Simulation summary

A neutral Al-on-Ga antisite in Al2InGaO6 (R3) (40-atom cell, from the pure elements) was studied in PBEsol (remark: doubtful: the cell isn't fully relaxed), where its ΔEf equals -2.76 eV.
B2 MgAu (Pm3̄m, #221) was studied in PET-MAD-S 1.6 (machine-learned potential), where its average volume per atom equals 17.6 A^3/atom. In the lab, it shows a volume of 17.48 Å³/atom (diffraction).
Within PBEsol, a neutral native Si interstitial (Siᵢ) in GeCSi₁₀ (P1, #1) (48-atom supercell) is found to have a calculated largest energy gap near the Fermi level of 0.205 eV and a calculated gap between the highest occupied and lowest unoccupied levels of 0.205 eV.
A neutral O vacancy (site 1 of 4) in HfVO4 (P21) (24-atom cell) was studied in PBEsol, where its total magnetization of the cell equals 6 μ_B and its maximum spin magnetic moment on a single atom equals 1.179 μ_B.
A neutral Ga antisite on the Al site (GaAl) in ordered Ga₀.₅Al₀.₅As₀.₅Sb₀.₅ (R3m, #160) (28-atom supercell, referenced to the pure elements) was studied in LDA (remark: doubtful: it includes the strain energy of another functional's geometry), where its ΔEf equals 0.30 eV.
Within PBEsol, rhombohedral BiAlO₃ is found to have a cell length a of 5.363 Å, a lattice parameter c of 13.26 Å, a ρ of 8.565 g cm⁻³, a mean nearest-neighbour distance of 1.972 Å and a minimum nearest-neighbour distance of 1.881 Å. In experiments on BiAlO3 (R3c), a = 5.375, c = 13.391 Å (powder) and the density is 8.201 g/cm³ (perovskite, from unit-cell volume).
ordered CdS₀.₆Se₀.₄ (Cm, #8) was studied in PBEsol, where its calculated largest energy gap near the Fermi level equals 0.562 eV and its calculated gap between the highest occupied and lowest unoccupied levels equals 0.562 eV.
A (111) film of Ag3Zn (about 9 Å thick, with Pt for the outermost Ag) was studied in PBEsol, where its work function equals 5.33 eV.